First-principles data

GeO (0 1 0) surface (P212121, #19); r²SCAN; E_vac − E_VBM 5.57 eV
Y5Al3C4 (P4/mbm); r2SCAN+rVV10; modulus of elasticity in shear 79 GPa; elastic modulus (E) 191 GPa
As8F48GaIn7 (R-3, #148); HISS; theoretical electronic band gap at the HISS level 5.08 eV
AlCu2GaTe4 (I-4, #82); HSE; theoretical energy band gap 1.63 eV; vs lab value: AlCu2GaTe4 (alloy, I-42d): band gap 1.65 eV (film, optical absorption)
ZrNi4Ge2 (P42/mnm), (221) surface, no spin; r²SCAN; surface energy per unit area 1.85 J m-2
Cu3OPSe3 (Cm, #8), Ge substitutional on Se; the study of a defect (r2SCAN, against HSE06's band edges); defect formation energy for a midgap Fermi level, minimized over the allowed atomic chemical potentials 2.78 eV; defect formation energy at mid-gap on the lowest-energy site under the most favorable growth conditions 2.70 eV
Fe2Ga2Se5 (P-3m1, #164); r2SCAN+rVV10; mass density 5.42 g cm⁻³; E_coh per atom 3.75 eV per atom
NdRbSe2 (R-3m, #166); r2SCAN+rVV10; bulk elastic modulus 39 GPa
CrTe3 (P21/c); r2SCAN+rVV10; mass density 6.18 g cm⁻³; signed distance to the hull of all other phases (positive above) 2 meV per atom; E_coh per atom 3.10 eV per atom
GaHf3N2 (P63/mmc, #194); GGA-PBEsol; bulk elastic modulus 198 GPa
Ni2Pd (Immm, #71); r²SCAN; formation energy per atom 0.04 eV per atom
Ca3Ge3Zn2 (0 4 1) surface (Cmcm, #63); r²SCAN; surface energy per unit area 0.77 J m-2
Al7Cu8InS32Zn16 (I-42m, #121); B3LYP; theoretical energy band gap 2.96 eV
AgAu7 (Fm-3m, #225); r²SCAN; mass density 17.57 g cm⁻³; signed distance to the hull of all other phases (positive above) 1 meV per atom; E_coh per atom 3.35 eV per atom; density of states at the Fermi energy 0.25 per eV per atom
IrO4Sr (C2/c, #15); r²SCAN; bulk elastic modulus 74 GPa
CrLi3O6V2 (C2/m, #12); r²SCAN; maximum local magnetic moment 2.36 μB; magnetisation μ_0M 0.00 T; ferromagnetic stabilization energy relative to the lowest competing magnetic order -81 meV per magnetic atom